Simulation summary

1. L11 CuPt, neutral Cu vacancy, supercell of 32 atoms, under platinum-rich conditions: PET-OMAD-S (machine-learned potential) defect formation energy 0.87 eV
2. Mg2CdZnO4 in Pmm2, neutral O vacancy (site 2 of 4), 32-atom cell, from the pure elements: SevenNet-l3i5+D3(BJ) (machine-learned potential) defect formation energy 5.20 eV
3. monoclinic lutetium tantalate in Pc, (010) facet, 15.1 Å slab: r²SCAN specific surface energy 1.09 J/m2
4. rhombohedral GeN8Si5 in R-3m: HSE theoretical maximum gap around the Fermi energy 3.838 eV, theoretical occupied-unoccupied gap 3.838 eV
5. trigonal MoS3SeTa in P3m1, neutral S vacancy (site 2 of 3), supercell of 24 atoms: optB88-vdW average DOS within approximately ±0.4 eV of the Fermi level 0.426 states/eV per atom
6. trigonal AlAsGaN in P3m1, neutral antisite Al on the Ga sublattice, supercell of 36 atoms: GGA-PBEsol largest atomic shift in the host crystal 0.037 Å
7. rhombohedral C2HfZr in R-3m, (10-10) facet, 3.8 Å slab: GGA-PBEsol specific surface energy 3.02 J/m2
8. L12 Fe3Ni in Pm-3m: PET-OMat-S (machine-learned potential) V/N 10.4 A^3/atom
9. orthorhombic Al7Cu in Cmmm, neutral Al vacancy (next to 11 Al and 1 Cu), supercell of 32 atoms, under copper-rich conditions: GGA-PBE defect formation energy 0.58 eV
10. rhombohedral N5Sc4Y in R-3m, substitutional Si on the N site (site 2 of 3), 1 out of 15: PET-OMat-S (machine-learned potential) substitution energy 5.92 eV
11. monoclinic gallium(III) sulfide, (010) facet, 13.1 Å slab: HSE06@PBE theoretical energy band gap 2.73 eV; vs expt.: bulk Ga2S3 (Cc): band gap 3.2 eV
12. rhombohedral CNH6F in R3m, freestanding sheet, N = 3 layers: HSEsol (remark: doubtful) CBM depth below vacuum 6.95 eV
13. rutile germanium dioxide in P4_2/mnm, neutral O vacancy, supercell of 24 atoms: GGA-PBEsol average displacement of first-nearest-neighbor atoms away from the defect site -0.052 Å, largest atomic shift in the host crystal 0.110 Å
14. CsCl-type FeV: GGA-PBEsol a 2.850 Å, mass density 7.663 g/cm³, ⟨dNN⟩ 2.468 Å, shortest interatomic distance 2.468 Å; vs expt.: a = 2.91 Å (295 K, experimental value quoted from the Pearson database)
15. InGaS2 in P63mc, sheet, 1 layer: PBE+D3(BJ) heat of formation -0.59 eV atom⁻¹
16. monoclinic Au2MgPt8Zn in Cm: PET-OMAD-S (machine-learned potential) modulus of rigidity (Hill average) 54.12 GPa, aggregate Young's modulus Y (VRH) 149.4 GPa, maximum zone-centre vibrational frequency of the computational cell 280.8 1/cm, ΔE_mix vs. P-6 AuMgPt4 and P-6 AuZnPt4 0.374 meV/atom, Poisson's ratio νH in the Hill approximation 0.380, polycrystalline longitudinal sound velocity 3.887 km s⁻¹
17. LuAsO4 in I41/amd: GGA-PBE V/N 13.1 A^3/atom; vs expt.: volume 12.53 Å³/atom (diffraction)
18. monoclinic SeTe8 in C2, (100) facet, 7.4 Å slab: GGA-PBEsol ⟨dNN⟩ 2.762 Å, vertical distance between the film's topmost and bottommost nuclei 5.649 Å, shortest interatomic distance 2.602 Å
19. GaAl2PAs2 in P3m1: GGA-PBEsol a 3.961 Å, unit-cell edge length c 9.706 Å
20. orthorhombic C4MoTa2W in Amm2, neutral C vacancy (next to 2 Mo, 3 Ta and 1 W), supercell of 24 atoms: r²SCAN average displacement of first-nearest-neighbor atoms away from the defect site 0.042 Å, largest atomic shift in the host crystal 0.049 Å
21. rhombohedral AlGaO6Zn3 in R3m, neutral Zn self-interstitial, 33-site supercell, all Δμ = 0 relative to the elemental phases: GGA-PBEsol (remark: doubtful: it includes the strain energy of another functional's geometry) defect formation energy 3.02 eV
22. trigonal S3Se5W4 in P3m1, neutral W vacancy (site 2 of 4), 36-site supercell, all Δμ = 0 relative to the elemental phases: PBE+rVV10L (remark: doubtful: it includes the strain energy of another functional's geometry) defect formation energy 5.12 eV
23. tetragonal Co2Fe3Pt in P4/mmm, (110) facet, 5.9 Å slab: GGA-PBE total magnetic moment per atom 2.10 μB per atom
24. beta-germanium nitride in P6_3/m, (0001) facet, 4.6 Å slab: HSE06@PBE theoretical energy band gap 1.54 eV